Computed values

Calculations on MgZn3O4 (Pm) (+2.25% shear, axes [001] and [100]) with LDA+U yield a theoretical direct band gap of 1.802 eV. Experimentally, MgZn3O4 (alloy, P63mc) has a band gap of 3.83 eV (film, optical absorption).
With r2SCAN, we obtain for ZrPt2Si3 (Pmc21) a theoretical band gap of 0.00 eV.
Calculations on LiAsO3 (R-3c) (biaxially strained by +1.5% in the (0001) plane) with PBEsol (remark: doubtful) yield a hole effective mass (harmonic mean over directions) of 1.486 m₀.
Calculations on Cd3ZnSSe3 (Pm) (biaxially strained by +1.6% in the (001) plane) with PBE0@PBE yield a theoretical direct band gap of 2.096 eV.
With WC, we obtain for CoNiCuAl3 (Pm) a net magnetization of 0.07 Bohr magnetons per atom.
Calculations on NaFeSn2O6 (C2/c) (-0.8% biaxial strain in the (001) plane) with r2SCAN (remark: not the ground state) yield a net magnetization of 0.50 Bohr magnetons per atom.
With PBEsol, we obtain for Mn6SiSnC2 (P4/mmm) (biaxially strained by -1.2% in the (001) plane) (remark: doubtful) an elastic strain energy of 5.642 meV per atom.
With revPBE+D3(BJ), we obtain for InAlAsBi (Pm) (remark: without LO-TO splitting) a maximum zone-center phonon frequency (no LO-TO splitting) of 332 cm⁻¹.
Calculations on PtZn2 (Fm-3m) with PBE yield a DOS within ~0.2 eV of E_F of 0.290 states/eV per atom, a Fermi-surface average of v_F of 10.41 10⁵ m/s, a Voigt–Reuss–Hill shear modulus of 12.54 GPa, a VRH Young's modulus of 36.16 GPa, an elastic tensor component C11 of 117.7 GPa and an elastic tensor component C12 of 97.73 GPa.
Calculations on PbZrO3 (Amm2) (-1.6% uniaxial strain along [100]) with PBE yield a unit cell dimension a of 4.087 angstrom, a unit-cell parameter b of 5.944 angstrom, a cell length c of 6.100 angstrom, a density ρ of 7.763 g/cc, an average nearest-neighbour interatomic distance of 2.097 angstrom and a minimum distance from Pb to its nearest neighbors of 2.361 angstrom. In the lab, PbZrO3 (Amm2) shows a = 4.134, b = 5.89, c = 5.897 Å (diffraction, on the paper's own axes). In the lab, unstrained PbZrO3 (Pbam) shows a density of 8.3 g/cm³.
With CHGNet 0.3.0 (machine-learned potential), we obtain for La2IrIn8 (P4/mmm) (biaxially strained by +2.4% in the (001) plane) an elastic strain energy of 2.616 meV per atom and an average in-plane stress (tensile positive) of 0.713 GPa.
With HSE06@PBE, we obtain for trigonal GeSb4Te7 (uniaxial strain ∥ [0001]: +1%, transverse dimensions constant) (remark: doubtful: the step to a band edge, which was taken from another method's bands, may not hold here) a theoretical band gap of 0.34 eV. Measurements on GeSb4Te7 (amorphous) find an optical gap of 0.5 eV (film, optical transmission).
Calculations on Ti6CN5 (P2/m) with PBEsol yield a DOS within ~0.4 eV of E_F of 0.380 states/eV per atom.
With PBEsol, we obtain for WMo2C3 (P-6m2) a volume per atom of 10.2 Å^3/atom.
Calculations on ZrTa7C8 (P2/m) (at 5 GPa) with PBEsol yield a volume per atom of 11.0 Å^3/atom.
With PET-OMat-S+D3(BJ) (machine-learned potential), we obtain for Se (P3121) (remark: without LO-TO splitting) a maximum zone-center phonon frequency (no LO-TO splitting) of 207 cm⁻¹. When Se (P3121) is measured, the highest zone-centre phonon is 237 cm⁻¹ (trigonal, A1 mode, Raman scattering).